Calculated properties

Within optB88-vdW, GaSb is found to have a Vickers hardness H_V from an empirical formula of 4.197 GPa, a v_L (polycrystal) of 3.917 km s⁻¹, a speed of sound (shear waves, polycrystal) of 2.309 km s⁻¹ and a θ_D from elastic constants of 243.8 K. As measured, GaSb (F-43m) has a Knoop hardness of 450 kgf/mm², or 4.41 GPa (300 K), a longitudinal speed of sound of 4.3 km/s, a transverse speed of sound of 2.52 km/s and a Debye temperature of 265 K. cubic GaN was studied in MACE-MPA-0 (machine-learned potential), where its Vickers hardness H_V from an empirical formula equals 14.78 GPa, its v_L (polycrystal) equals 6.901 km s⁻¹, its speed of sound (shear waves, polycrystal) equals 4.055 km s⁻¹ and its θ_D from elastic constants equals 589.8 K. In the lab, it shows a Knoop hardness of 1830 kgf/mm², or 17.95 GPa (zincblende). In the lab, GaN (P63mc) shows a transverse speed of sound of 4.444 km/s (single crystal, average of measured single-crystal elastic constants) and a Debye temperature of 600 K (298 K). In the lab, GaN (wurtzite, P63mc) shows a longitudinal speed of sound of 8 km/s. Within GFN1-xTB (tight binding), diamond-cubic Ge in Fd-3m is found to have a Vickers hardness H_V from an empirical formula of 4.893 GPa, a v_L (polycrystal) of 4.770 km s⁻¹, a speed of sound (shear waves, polycrystal) of 2.560 km s⁻¹ and a θ_D from elastic constants of 293.4 K. As measured, it has a Knoop hardness of 780 kgf/mm² (diamond, 300 K), a longitudinal speed of sound of 5400 m/s, or 5.4 km/s, a transverse speed of sound of 3.1 km/s (293 K) and a Debye temperature of 362 K (below 4 K). SC16 GaAs in Pa-3 was studied in r2SCAN, where its Vickers hardness H_V from an empirical formula equals 7.935 GPa, its v_L (polycrystal) equals 4.967 km s⁻¹, its speed of sound (shear waves, polycrystal) equals 3.038 km s⁻¹ and its θ_D from elastic constants equals 361.4 K. Experiment gives GaAs (F-43m) a microindentation hardness of 7.5 GPa, a transverse speed of sound of 3.35 km/s (single crystal, 300 K, piezoelectrically active shear mode) and a Debye temperature of 344 K (0 K). Experiment gives GaAs (cubic, F-43m) a longitudinal speed of sound of 5.2 km/s. Within MACE-MPA-0 (machine-learned potential), diamond cubic Si in Fd-3m is found to have a Vickers hardness H_V from an empirical formula of 7.427 GPa, a v_L (polycrystal) of 8.158 km s⁻¹, a speed of sound (shear waves, polycrystal) of 4.642 km s⁻¹ and a θ_D from elastic constants of 561.9 K. When it is measured, the microindentation hardness is 11.27 GPa, the longitudinal speed of sound is 8433 m/s, or 8.433 km/s (diamond structure), the transverse speed of sound is 5.41 km/s and the Debye temperature is 640 K. Within SevenNet-0 (machine-learned potential), 3C-SiC in F-43m is found to have a Vickers hardness H_V from an empirical formula of 17.99 GPa, a v_L (polycrystal) of 10.72 km s⁻¹, a speed of sound (shear waves, polycrystal) of 6.128 km s⁻¹ and a θ_D from elastic constants of 926.0 K. Experiment gives SiC (F-43m) a microindentation hardness of 25.5 GPa (β), a longitudinal speed of sound of 11.2 km/s (cubic) and a Debye temperature of 1200 K (3C, 300 K). Experiment gives SiC (phase not stated) a transverse speed of sound of 7.49 km/s. Within GFN1-xTB (tight binding), Al4P3N in P-43m is found to have a Vickers hardness H_V from an empirical formula of 5.400 GPa, a v_L (polycrystal) of 7.221 km s⁻¹, a speed of sound (shear waves, polycrystal) of 3.921 km s⁻¹ and a θ_D from elastic constants of 486.6 K. InN in F-43m was studied in MACE-MPA-0 (machine-learned potential), where its Vickers hardness H_V from an empirical formula equals 7.080 GPa, its v_L (polycrystal) equals 5.138 km s⁻¹, its speed of sound (shear waves, polycrystal) equals 2.666 km s⁻¹ and its θ_D from elastic constants equals 351.0 K. When InN (P63mc) is measured, the Vickers hardness is 11.2 GPa and the Debye temperature is 660 K (calorimetric, fit over narrow temperature range, heat capacity Debye fit). Within PBEsol, InSb is found to have a Vickers hardness H_V from an empirical formula of 3.042 GPa, a v_L (polycrystal) of 3.496 km s⁻¹, a speed of sound (shear waves, polycrystal) of 1.885 km s⁻¹ and a θ_D from elastic constants of 192.2 K. In the lab, it shows a Knoop hardness of 2.16 GPa, a longitudinal speed of sound of 3.7 km/s, a transverse speed of sound of 1.91 km/s (293 K) and a Debye temperature of 200 K (zincblende, 0 K). zincblende Sn0.5Ge0.5 was studied in PBE, where its Vickers hardness H_V from an empirical formula equals 4.346 GPa, its v_L (polycrystal) equals 3.947 km s⁻¹, its speed of sound (shear waves, polycrystal) equals 2.352 km s⁻¹ and its θ_D from elastic constants equals 248.0 K. Within GFN1-xTB (tight binding), ordered Al0.75Ga0.25P in P-43m is found to have a Vickers hardness H_V from an empirical formula of 5.165 GPa, a v_L (polycrystal) of 6.278 km s⁻¹, a speed of sound (shear waves, polycrystal) of 3.607 km s⁻¹ and a θ_D from elastic constants of 427.8 K. Al4Sb3P in P-43m was studied in PET-OMAD-S (machine-learned potential), where its Vickers hardness H_V from an empirical formula equals 4.470 GPa, its v_L (polycrystal) equals 4.969 km s⁻¹, its speed of sound (shear waves, polycrystal) equals 2.747 km s⁻¹ and its θ_D from elastic constants equals 305.0 K. Within LDA, ordered Sn0.125Ge0.875 in P-43m is found to have a Vickers hardness H_V from an empirical formula of 7.228 GPa, a v_L (polycrystal) of 4.825 km s⁻¹, a speed of sound (shear waves, polycrystal) of 2.920 km s⁻¹ and a θ_D from elastic constants of 337.0 K. Ga3InN4 in P-43m was studied in GFN1-xTB (tight binding), where its Vickers hardness H_V from an empirical formula equals 6.924 GPa, its v_L (polycrystal) equals 5.198 km s⁻¹, its speed of sound (shear waves, polycrystal) equals 2.833 km s⁻¹ and its θ_D from elastic constants equals 392.1 K. c-BP was studied in MACE-MPA-0 (machine-learned potential), where its Vickers hardness H_V from an empirical formula equals 14.31 GPa, its v_L (polycrystal) equals 9.607 km s⁻¹, its speed of sound (shear waves, polycrystal) equals 5.631 km s⁻¹ and its θ_D from elastic constants equals 820.9 K. In the lab, it shows a microindentation hardness of 37 GPa (sphalerite, low-temperature form) and a Debye temperature of 985 K. Within PBEsol, Ga4N3P in P-43m is found to have a Vickers hardness H_V from an empirical formula of 12.10 GPa, a v_L (polycrystal) of 6.803 km s⁻¹, a speed of sound (shear waves, polycrystal) of 3.825 km s⁻¹ and a θ_D from elastic constants of 534.3 K.